Crystal & Symmetry & Case & Theory & Cell volume per atom [Å^3/atom] & observed \\
\hline
Ba2CoLiN & P4/mmm & - & r2SCAN+rVV10 & 23.9 & - \\
1T-TiTe₂ & P3̄m1 & under uniaxial strain of +1% in the [112̄0] direction & rVV10 & 28.1 & unstrained TiTe2 (P-3m1): volume 26.76 Å³/atom (diffraction) \\
GeSi₅ & P2/c & (001) biaxial strain, ε = +2% & PBEsol & 20.9 & - \\
hexagonal TaSi₂ & - & (0001) biaxial strain, ε = -0.75% & r²SCAN & 14.3 & unstrained TaSi2 (P6422): volume 14.47 Å³/atom (diffraction) \\
L10 AuCu & P4/mmm & under uniaxial strain of -0.8% in the [110] direction & PBEsol & 14.2 & unstrained AuCu (P4/mmm): volume 14.39 Å³/atom (diffraction) \\
Pb₂ScTaO₆ & P4/mmm & - & PBEsol & 13.3 & - \\
Ba₂PtIrSb₂ & P6̄m2 & - & PBEsol & 28.5 & - \\
BaSrCl₄ & P4/mmm & (110) biaxial strain, ε = +1.6% & HSE06 & 31.6 & - \\